ScAgCuIn [No. 216] by HSE06 => bulk modulus 94 GPa
TaVNi6 [Pmm2], 1 + 1 superlattice by PET-OMat-S (machine-learned potential) => bulk modulus 215 GPa
Mg2CoCd3 [R-3m] by MACE-MPA-0 (machine-learned potential) => bulk modulus 64 GPa
HfTiWAl2Ga [P2/m], 2 + 2 superlattice by PBEsol => bulk modulus 150 GPa
OsRuN4 [No. 10], superlattice, 1/1 stacking by r2SCAN => bulk modulus 350 GPa
ordered Cr3Sn0.5Ge0.5 [No. 164], superlattice, 2/2 stacking by PET-OMat-S (machine-learned potential) => bulk modulus 167 GPa
ZrTaV2Ge2 [No. 99] by PET-OMat-S (machine-learned potential) => bulk modulus 165 GPa
Ga2SSe2 [No. 109] by PET-OMat-S (machine-learned potential) => bulk modulus 26 GPa
Hf3Zr3GeBi2 [P3], 2 + 2 superlattice by PET-MAD-S 1.6 (machine-learned potential) => bulk modulus 107 GPa
La2ZrTiSiGe [No. 16], superlattice, 2/2 stacking by MACE-MPA-0 (machine-learned potential) => bulk modulus 56 GPa
BaAlSnH [P3m1] by PET-MAD-S 1.6 (machine-learned potential) => bulk modulus 42 GPa
NiAs-type barium monoxide by WC => bulk modulus 80 GPa [experiment: BaO (Fm-3m): bulk modulus = 72 GPa (powder)]
Mg4S2SeTe [No. 115] by PET-OMat-S (machine-learned potential) => bulk modulus 45 GPa
MgYCuAsP [No. 156], superlattice, 2/2 stacking by PBEsol (remark: doubtful: differences from other cells or methods may come from unequal k-meshes, smearings or other settings) => bulk modulus 81 GPa
TiGaRuIr [No. 166], superlattice, 2/2 stacking by SevenNet-l3i5 (machine-learned potential) => bulk modulus 238 GPa
NaLaNiCuAs2 [P-6m2], 2 + 2 superlattice by HSE06 => bulk modulus 53 GPa